We ran HSEsol on double perovskite Sr2CaWO6 in P2_1/c and found that its volume per atom is 13.5 Å3/atom. Measurements on it find a volume of 13.84 Å³/atom (293 K, diffraction).